Benchmark for C5HN7 (P21/c)

Volume: calculated: r2SCAN+rVV10 12.82 Å³/atom | experiment: 13.26 Å³/atom (100 K, diffraction)